DFT results

r2SCAN+rVV10 predicts that MnS2 in P6_3mc has an average volume per atom of 18 A^3/atom. Experiment gives MnS2 (Pa-3) a volume of 18.76 Å³/atom (diffraction).

rMS-RPBEl gives AuAgF6 in P312 an average volume per atom of 16 A^3/atom.